Computed values

Compound & Symmetry & Case & Theory & Remark & Result & experiment \\
\hline
trigonal InY$_{3}$Al$_{2}$N$_{6}$ & P3m1, trigonal & - & PET-OMAD-S (machine-learned potential) & - & enthalpy of formation -1.10 eV atom⁻¹ & - \\
ScInN2 & R-3m & - & WC & - & electron effective mass 0.70 m₀ & - \\
ZnV2O6 & C2 & +1.5% biaxial strain in the (001) plane & r²SCAN & - & calculated bandgap energy 2.82 eV & unstrained ZnV2O6 (C2/m): band gap 2.09 eV (powder, diffuse reflectance) \\
EuIr4B4 & P42/n & - & PBE+U & - & enthalpy of formation -0.47 eV atom⁻¹ & - \\
tetragonal HfZrTiN$_{3}$ & I4mm, tetragonal & biaxially strained by +1.5% in the (100) plane & GGA-PBEsol & - & unit-cell edge length c 13.52 Å; density 8.914 g/cm^3; mean distance to the closest neighbouring atom 2.191 Å; shortest Hf nearest-neighbour distance 2.136 Å; longest Hf–X distance (X = first-shell neighbor) 2.318 Å; strain along the (100) plane normal -1.009 % & - \\
trigonal Sc$_{2}$GaN$_{3}$ & P$\bar{3}$m1, trigonal & (0001) in-plane biaxial strain of +2.4%, no out-of-plane cell relaxation & GGA-PBEsol & - & orientationally averaged effective hole mass (harmonic average) 0.634 m₀; strain energy 19.92 meV per atom; avg. in-plane stress (+ = tension) 11.95 GPa & - \\
rhombohedral titanium sesquioxide & R$\bar{3}$c, rhombohedral & at the lattice parameters of In$_{2}$O$_{3}$ & GGA-PBE & - & mean distance to the closest neighbouring atom 2.037 Å; average nearest-neighbor distance at the 6-coordinate Ti site 2.183 Å & - \\
orthorhombic GeSi$_{2}$O$_{6}$ & C222, orthorhombic & biaxially strained by +3% in the (001) plane & PW91 & doubtful & orientationally averaged effective hole mass (harmonic average) 2.826 m₀ & - \\
tetragonal RbKMg$_{2}$F$_{6}$ & P4/mmm, tetragonal & biaxially strained by -2.4% in the (001) plane & PET-OMat-S (machine-learned potential) & - & strain energy 6.851 meV per atom; avg. in-plane stress (+ = tension) -3.517 GPa & - \\
trigonal W$_{2}$NbCrN$_{4}$ & P3m1, trigonal & - & r2SCAN+rVV10 & - & volume 9.7 Å3/atom & - \\
RuPdGe2 & P21 & +2.4% biaxial strain in the (001) plane & GGA-PBE & doubtful & electronic density of states near the Fermi level (within about 0.2 eV) 0.209 states/eV per atom & - \\
orthorhombic FeCoPdNi & Pmmm, orthorhombic & +1.2% shear, axes [001] and [100] & GGA-PBE & - & net spin moment 1.38 μB per atom & unstrained Fe0.25Co0.25Ni0.25Pd0.25 (alloy, Fm-3m): saturation moment per atom 1.478 μB (magnetization isotherm at 50 K) \\
cubic manganese gallium nitride & Pm$\bar{3}$m, cubic & - & PW91 & - & net spin moment 0.56 μB per atom & - \\
tetragonal PtAl$_{5}$ & P4/mmm, tetragonal & - & GGA-PBE & - & ρλ along the c-axis 13.56 10⁻¹⁶ Ω m² & - \\
monoclinic CdSnSi$_{2}$O$_{7}$ & C2, monoclinic & - & SevenNet-0 (machine-learned potential) & - & isotropic shear modulus μ (Hill approximation) 56.29 GPa; E$_{VRH}$ 149.3 GPa; ν (Hill average) 0.326; longitudinal sound velocity v$_{l}$ (polycrystalline) 6.704 km/s; transverse sound velocity v$_{t}$ of the polycrystalline aggregate 3.403 km/s; Debye temperature from elastic wave velocities 490.6 K & - \\
rhombohedral Li$_{3}$SI & R3, rhombohedral & - & PBE+D3(BJ) & - & electron effective mass 0.34 m₀ & - \\